DFT results

## monoclinic Ge₂BiSb₃S₈ in Cm
SevenNet-0 (machine-learned potential) results
remark: doubtful: it includes the strain energy of another functional's geometry
ΔH_f: -0.09 eV/atom

## orthorhombic NbTi₂Si₆ in C222, uniaxially strained by +1.5% along [010]
PW91 results
DOS near E_F (about ±0.2 eV): 0.316 states/eV per atom

## β-salt of tartar, uniaxially strained by +1% along [010]
SevenNet-0 (machine-learned potential) results
cell volume per atom: 16.5 Å³ per atom
experiment: unstrained K2CO3 (P21/c): volume = 15.71 Å³/atom (diffraction)

## hexagonal TaMo₂N₃ in P-6m2, uniaxially strained by +2% along [0001]
r2SCAN+D3(BJ)-ATM results
remark: doubtful
ΔE vs. the undeformed cell: 8.829 meV atom⁻¹

## alpha-Sr₃P₂O₈ in R-3m
PBEsol results
second-order elastic constant C13: 55.08 GPa
second-order elastic constant C33: 198.3 GPa
second-order elastic constant C44: 45.02 GPa
ν_VRH: 0.286
polycrystalline P-wave velocity: 5.861 km s⁻¹
polycrystalline transverse sound velocity: 3.210 km s⁻¹

## W2CoB2 in Immm, +1% uniaxial strain along [100]
PBE results
DOS near E_F (about ±0.2 eV): 0.482 states/eV per atom

## rutile-type calcium dibromide in P4₂/mnm
GW (G0W0@LDA) results
calculated E_g^dir: 6.608 eV

## triclinic CsSrI₃ (cesium strontium iodide) in P1
PBE0@PBE results
calculated E_g^dir: 5.537 eV

## rock-salt GeSe in Fm-3m
PBEsol results
VRH shear modulus G: 49.62 GPa
Young's modulus (Voigt–Reuss–Hill average): 119.2 GPa
second-order elastic constant C11: 188.0 GPa
second-order elastic constant C12: 5.77 GPa
second-order elastic constant C44: 32.23 GPa
ν_VRH: 0.201

## cubic ordered Hf₀.₅Zr₀.₅Mo₂ in F-43m, uniaxially strained by -2% along [001]
CHGNet 0.3.0 (machine-learned potential) results
cell volume per atom: 18.3 Å³ per atom

## CaH4ZnO4, sheet
HSE06@PBE results
calculated E_g^dir: 4.730 eV

## orthorhombic SrPbTi₂O₆ in Imm2
LDA+U results
remark: doubtful
harmonic average of the effective mass of holes over crystal directions: 1.379 m₀